First-principles data

[DFT-PBEsol] InCuTa₂O₆ (No. 155): cell volume per atom = 12 Å3/atom
[PET-OMat-S+D3(BJ) (machine-learned potential)] TaRuSb (F-43m): cell volume per atom = 19 Å3/atom
[DFT (LDA)] MnBr₂ (No. 12), at 3 GPa: cell volume per atom = 22 Å3/atom
[MACE-MPA-0 (machine-learned potential)] IrPd₂NiGe₂ (No. 115), uniaxial strain ∥ [100]: -1.2%: cell volume per atom = 15 Å3/atom
[DFT-PBE] CsBaSb₄ (No. 6): cell volume per atom = 41 Å3/atom
[DFT-PBE] Tl₃NbSe₄ (No. 217): cell volume per atom = 32 Å3/atom
[DFT-PBE] Ni₁₃Ga₈Ge (No. 12): cell volume per atom = 12 Å3/atom
[DFT-PBE] Sc₄Ga₃BN₈ (No. 6), at 1.5 GPa: cell volume per atom = 12 Å3/atom
[SevenNet-l3i5 (machine-learned potential)] Cd5SeTe4 (I4/mmm), -2% uniaxial strain along [110]: cell volume per atom = 28 Å3/atom
[DFT (r2SCAN)] Zr₂GeSiO₈ (No. 82): cell volume per atom = 10 Å3/atom
[MACE-MPA-0 (machine-learned potential)] BaCrSb₂ (No. 139), uniaxial strain ∥ [100]: +2.4%: cell volume per atom = 31 Å3/atom
[PET-MAD-S 1.6+D3(BJ) (machine-learned potential)] ordered Ge₁.₅Si₁.₅N₄ (No. 6): cell volume per atom = 11 Å3/atom
[SevenNet-l3i5 (machine-learned potential)] hexagonal close-packed Li, (11-20) in-plane biaxial strain of +3.6%: cell volume per atom = 21 Å3/atom; vs experiment: unstrained Li (P63/mmc): volume = 21.34 Å³/atom (78 K, diffraction)
[PBEsol+D3(BJ)] CuAu-type In₀.₅Ga₀.₅As: cell volume per atom = 25 Å3/atom
[MACE-MPA-0 (machine-learned potential)] IrPdSi₂ (No. 31): cell volume per atom = 15 Å3/atom
[GFN1-xTB (tight binding)] TiMo2ReS8 (Imm2), +0.5% uniaxial strain along [100] (remark: doubtful: it relaxed to a cell whose proportions differ from the given one's by over 8%): cell volume per atom = 17 Å3/atom